Calculated properties

[PBEsol] Sc4RhNi2Zn (R-3m, no. 166): E_form = -0.58 eV/atom
[LAK] infinite-layer SrCuO2 (P4/mmm): E_form = -2.03 eV/atom
[evGW0@r²SCAN] MoMnBr5 (C2/c, no. 15): computed band-gap energy = 3.12 eV
[PET-MAD-S 1.6 (machine-learned potential)] Ti5Si3 (P63/mcm): average volume per atom = 15.4 Å³ per atom [measured: volume 15.57 Å³/atom (diffraction)]
[HSE06] ordered Mg0.25Zn0.75Po (P-43m, no. 215): average volume per atom = 33.3 Å³ per atom
[PBEsol] Fe4CoNi15 (P4/mmm, no. 123): bulk modulus B_0 = 227 GPa
[LAK] MgTaCo2 (Fm-3m), on the lattice of MgZrCo2: computed band-gap energy = 0.00 eV
[r2SCAN] BaSe2O (P-421m): computed band-gap energy = 0.20 eV